First-principles data

According to GGA-PBEsol, HfSiO4 (space group I41/amd) has a lowest optical-branch frequency at the BZ center (negative for an imaginary mode) of 135.5 1/cm, an isotropic average of the lattice thermal conductivity tensor at room temperature of 19.42 W m⁻¹ K⁻¹, a κph(300 K) perpendicular to the c axis of 18.70 W m⁻¹ K⁻¹, a lattice contribution to the c-axis thermal conductivity at room temperature of 20.85 W m⁻¹ K⁻¹ and an average lattice thermal conductivity of the isotopically pure crystal at room temperature of 19.54 W m⁻¹ K⁻¹. In experiments on it, the thermal conductivity is 13.3 W/(m K) (polycrystal, 97.6% dense, 303 K, laser flash and hot disk) and the thermal conductivity is 11 W/(m K) (polycrystal, 295 K).
At the MACE-MPA-0 (machine-learned potential) level, Ba3OS2 (space group P-3m1) shows a lowest optical-branch frequency at the BZ center (negative for an imaginary mode) of 45.40 1/cm.
At the r²SCAN level, ordered In0.4Sc0.6N (space group R3m) shows a heat of formation of -1.15 eV atom⁻¹.
At the rVV10 level, Zr2TeSe6 (space group C2/m) shows a heat of formation of -0.85 eV atom⁻¹.
At the HSE level, ordered CaCuSb0.75As0.25 (space group I4mm) shows a theoretical band-gap energy of 0.00 eV.
According to HSE, Cu2TaMg (space group P4/mmm) has a theoretical band-gap energy of 0.00 eV.
According to HSEsol, AgCuY (space group C2/m) has a D(E) averaged from about 0.2 eV below to about 0.2 eV above EF of 0.398 states/eV per atom.
According to r²SCAN, Sn2VTa (space group Imm2) has a density ρ of 9.054 g cm⁻³, an average nearest-neighbor distance ⟨dNN⟩ of 2.790 Å, a unit-cell edge length a of 9.466 Å, a unit cell dimension b of 9.720 Å, a unit-cell parameter c of 5.613 Å and an average distance from V to its 10 nearest neighbors of 2.824 Å.
At the LDA level, MgGe2Zn2O5 (space group R3m) (remark: doubtful: it includes the strain energy of another functional's geometry) shows a heat of formation of -1.44 eV atom⁻¹.
At the PET-OMat-S+D3(BJ) (machine-learned potential) level, KNa2Au3BiSb (space group R3m) shows a lowest optical-branch frequency at the BZ center (negative for an imaginary mode) of 26.68 1/cm.
At the HSE level, SnNiNb (space group F-43m) (P = 4.5 GPa) shows a lowest optical-branch frequency at the BZ center (negative for an imaginary mode) of 208.2 1/cm.
According to HSE06+D3, hafnium molybdate (HfMo2O8) (space group P-3m1) ((0001) plane strained biaxially by -3.6%) has a V/N of 16.2 Å³/atom.
At the HSE level, NaCl-type indium monoselenide ((001) plane strained biaxially by +2.25%) shows a D(E) averaged from about 0.2 eV below to about 0.2 eV above EF of 0.390 states/eV per atom, an average vF of 9.528 10⁵ m/s, an energy relative to the unstrained structure of 3.051 meV per atom and a ⟨σ∥⟩ (tension positive) of 0.875 GPa.
According to HSE, ZnN6 (space group C2) has a theoretical band-gap energy of 5.26 eV.
At the PET-OMAD-S (machine-learned potential) level, In6P3AsSb2 (space group P3m1) shows a polycrystalline shear modulus in the Voigt-Reuss-Hill approximation of 22.60 GPa, a Young's modulus E in the Hill approximation of 59.27 GPa, an elastic constant C11 of 85.13 GPa, an elastic constant C12 of 36.45 GPa, an elastic constant C13 of 32.88 GPa and an elastic constant C33 of 97.19 GPa.
At the LDA level, InTi2 (space group P63/mmc) shows a heat of formation of -0.17 eV atom⁻¹.
According to N12, Ir2TaTi3 (space group Cmmm) has a theoretical band-gap energy of 0.00 eV.
According to PET-OMat-S (machine-learned potential), Mn3MgSTe3 (space group Amm2) (remark: not the ground state) has a lowest optical-branch frequency at the BZ center (negative for an imaginary mode) of 36.05 1/cm.
At the BEEF-vdW level, Ag2CS3 (space group P21/m) shows an electron effective mass of 0.48 m0.
According to GGA-PBEsol, Sn2CaO5 (space group C2/c) has a static dielectric constant κ of 17.3.
According to HSEsol, Sn2GeSTe2 (space group P3m1) (P = 4 GPa) has a theoretical band-gap energy of 0.26 eV.
According to r2SCAN+SOC, PbVZr (space group I4/mmm) (keeping the ZrVSb lattice) has a D(E) averaged from about 0.2 eV below to about 0.2 eV above EF of 0.616 states/eV per atom.
At the GGA-PBEsol level, SnLiRbCl6 (space group P312) ((0001) plane strained biaxially by +0.8%) (remark: without LO-TO splitting) shows a maximum zone-center phonon frequency (no LO-TO splitting) of 313 1/cm.
According to r2SCAN+D4+SOC, Zn4S3Se (space group P-4m2) has a theoretical band-gap energy of 2.37 eV.
According to r²SCAN, Ga2InP3 (space group C2/m) has a lowest optical-branch frequency at the BZ center (negative for an imaginary mode) of 57.76 1/cm, an isotropic average of the lattice thermal conductivity tensor at room temperature of 24.00 W m⁻¹ K⁻¹ and an average lattice thermal conductivity of the isotopically pure crystal at room temperature of 24.32 W m⁻¹ K⁻¹.
At the r²SCAN level, AlNiPdHf (space group F-43m) shows a heat of formation of -0.70 eV atom⁻¹.
At the EAM (force field) level, Ni5Ta (space group F-43m) (-2.4% [111] uniaxial strain) shows a V/N of 11.7 Å³/atom.
At the rVV10 level, PbCa3Te2Br4 (space group Pm) shows a V/N of 33.4 Å³/atom.
According to GGA-PBEsol, Al2CTe (space group P-4m2) has a bulk modulus B0 of 93 GPa.
At the r²SCAN level, Ga2CuSc (space group R-3m) shows a heat of formation of -0.44 eV atom⁻¹.
At the PET-OMat-S (machine-learned potential) level, Pt2Rh (space group Immm) shows a V/N of 15.1 Å³/atom.
At the PET-OMAD-S (machine-learned potential) level, ZnAgPdPt (space group Pmmm) shows a heat of formation of -0.26 eV atom⁻¹.